Computed values

Compound & Space group & Method & Result & observed \\
\hline
SrCaP2 & P-62m & r²SCAN & shear modulus 33 GPa; Young's modulus 82 GPa & - \\
CuZr2Sb3 & P-4m2 & r2SCAN, at 300 K with vibrations & volume at 300 K with vibrations by r2SCAN 22.43 Å³ per atom & volume = 22.51 Å³/atom (diffraction) \\